First-principles data

Formula; Space group; System; Theory; Remark; Result; experiment
cubic RuMg2H6; Fm-3m, #225; pressurized to 3 GPa; WC; doubtful; hole effective mass (harmonic mean over directions) 8.370 m_0; -
trigonal Zr3Hf2N4; P-3m1, #164; (0001) in-plane biaxial strain of +3%; DFT (PBEsol); -; "total energy per atom referenced to zero strain 26.81 meV per atom; average in-plane stress (σ_xx + σ_yy)/2 (tensile > 0) 10.21 GPa"; -
double perovskite BYNO; -; uniaxial strain ε = -0.5% along [111]; MACE-MPA-0+D3(BJ) (machine-learned potential); -; average volume per atom 15.4 Å^3/atom; unstrained Ba2YNbO6 (Fm-3m): volume 14.99 Å³/atom (diffraction)
monoclinic LuYSrF8; C2/m, #12; -; DFT (PBEsol); doubtful: the cells may differ in a second way, such as a distortion that only some of them made, so their differences needn't come from the stated change; total energy with respect to the C2-ordered phase -2.088 meV per atom; -
YTaO4; Cmc21; -; SevenNet-l3i5 (machine-learned potential); -; frequency of the lowest Γ-point optical mode (negative values denote imaginary frequencies) 66.53 cm-1; -
monoclinic VHfS4; C2/m, #12; -; r2SCAN+D3(BJ); -; "mass density 4.974 g/cm^3; mean nearest-neighbour distance 2.420 Å; cell length a 12.98 Å; unit-cell parameter b 3.457 Å; c 5.985 Å; interaxial angle β in the conventional cell 117.2 °"; -
bcc strontium; -; -; DFT (PBEsol); -; "elastic modulus C44 15.25 GPa; Poisson's ratio (Voigt–Reuss–Hill average) 0.261"; Sr (fcc, Fm-3m): Poisson's ratio 0.28 (polycrystal)
Na2MgH4; I4/mmm; -; DFT (PBEsol); -; K_0 31 GPa; -
tetragonal ReRb2CsO4; I-42m, #121; -; TASK; -; calculated lowest direct bandgap 2.681 eV; -
tetragonal Pd4PtFeMn4; P4mm, #99; -; HISS; not the ground state; calculated VBM–CBM gap 0.00 eV; -
orthorhombic FePrSiGe; Amm2, #38; ε = -3% along [001], all other strain components zero; DFT (PBEsol); -; "mean nearest-neighbour distance 2.475 Å; minimum first-shell coordination distance d_min of Fe 2.246 Å; maximum distance from Fe to its first-shell neighbors 2.309 Å"; -
tetragonal TlPd2La2; P4/mbm, #127; -; DFT (PBEsol); doubtful; DOS within ~0.2 eV of E_F 0.556 states/eV per atom; -